First-principles data

1. orthorhombic Cd₄PbSe₅ (Imm2): GGA-PBEsol calculated smallest direct gap 1.422 eV
2. rhombohedral Ag₂CuSr₃As₃ (R32): r2SCAN+rVV10 density of states within about 0.2 eV of the Fermi level 0.138 states/eV per atom
3. tetragonal Ba₂Sb (I4/mmm), -1.5% strain applied along the [110] axis: GGA-PBEsol energy relative to the unstrained cell 1.208 meV/atom, uniaxial stress, positive in tension -0.645 GPa
4. cubic MgTe (F4̄3m), +0.8% strain applied along the [001] axis: HSE calculated band gap 3.23 eV; vs observed: unstrained MgTe (F-43m): band gap = 3.6 eV
5. beta-WP₂, +1% equibiaxial strain in (100): r²SCAN volume 15.0 Å³/atom; vs observed: unstrained WP2 (Cmc21): volume = 14.64 Å³/atom (diffraction)
6. CaGeF6 (R-3): HSEsol+SOC lowest optical phonon at the zone centre (negative if imaginary) 51.19 cm⁻¹
7. tetragonal RhPt₅Zr₄Y₂ (I4/mmm): HSE calculated band gap 0.00 eV
8. Ge2TeSe6 (C2/m): rVV10 (remark: without LO-TO splitting) top optical phonon 243 cm-1